Calculated properties

- FePtNi2 [#47], (110) facet, 6.2 Å thick layer: PET-OMat-S (machine-learned potential) surface energy 1.81 J m-2
- ZrTiSn3Se10 [#8]: r²SCAN+rVV10 (remark: doubtful: it includes the strain energy of another functional's geometry) formation energy per atom -0.78 eV atom⁻¹
- BaTiTe2H2 [#25], biaxially strained by +0.75% in the ordered crystal's own (100) plane: HSEsol calculated largest gap near EF 0.593 eV, calculated electronic gap between occupied and empty levels 0.593 eV
- CuAu-ordered Ga2AsP: SCAN mixing energy relative to GaP and GaAs in the F-43m structure 8.628 meV/atom
- LaCrGe3 [#194], Ni_Cr defect, Ni doping level: 16.7%: DFT (PBE) D(E) averaged from about 0.4 eV below to about 0.4 eV above EF 0.449 states/eV per atom, spin polarization near the Fermi level -2.97 %, M_tot per cell 7.366 μ_B, maximum site-projected spin moment 1.755 μ_B
- Sn2GeSiO8 [Imm2]: DFT (PBEsol) effective mass of electrons 0.24 m₀
- GeSiN2O [Cc]: DFT (PBEsol) a-axis lattice constant 9.175 Å, lattice constant b 5.668 Å, c-axis length 5.005 Å
- RbGeCl3 [#11], (100) facet, 21.9 Å thick layer: HSE06@PBE calculated electronic band gap 4.63 eV; vs lab value: bulk RbGeCl3 (P21/m): optical gap = 3.9 eV (powder, UV-visible absorption edge)
- Ru, (111) slab, t ≈ 11 Å, outermost Ru atoms replaced with Au: r2SCAN meta-GGA D(E) averaged from about 0.2 eV below to about 0.2 eV above EF 0.760 states/eV per atom
- PbHfS3 [Pnma], (010) surface, 3.8 Å film: DFT (PBE) surface energy 0.26 J m-2
- Ag: DFT-LDA average volume per atom 16.0 Å3/atom; vs lab value: volume = 16.87 Å³/atom (diffraction)
- Pb4Sn3S2Se5 [C2], Bi substituting for Sn (next to 6 Se), 1 in 6: DFT (PBEsol) a-axis lattice constant 7.356 Å, lattice constant b 29.44 Å, c-axis length 4.264 Å, average distance from the dopant site to its 6 nearest neighbors 2.972 Å, ΔV/V (per-atom volumes) 0.613 %
- L12 TaCo3 [#221], (111) facet, 6.2 Å thick layer: DFT (PBE) (remark: doubtful: it includes the strain energy of another functional's geometry) surface energy 2.80 J m-2
- Pd2GeSi [#51], (100) facet, 9.8 Å thick layer: DFT (PBE) D(E) averaged from about 0.2 eV below to about 0.2 eV above EF 0.244 states/eV per atom
- Li2MgSi [P-43m], P substituting for Si, 1 in 8: PET-OMat-S (machine-learned potential) energy of substitution -0.74 eV
- Al12P10SbAs [Amm2]: PET-MAD-S 1.6 (machine-learned potential) polycrystalline shear modulus in the Voigt-Reuss-Hill approximation 44.60 GPa, VRH Young's modulus 111.7 GPa, frequency of the highest optical mode at Γ in the computed cell 462.3 1/cm, mixing energy relative to Al6P5As and Al6P5Sb in the Pmm2 structure 3.514 meV/atom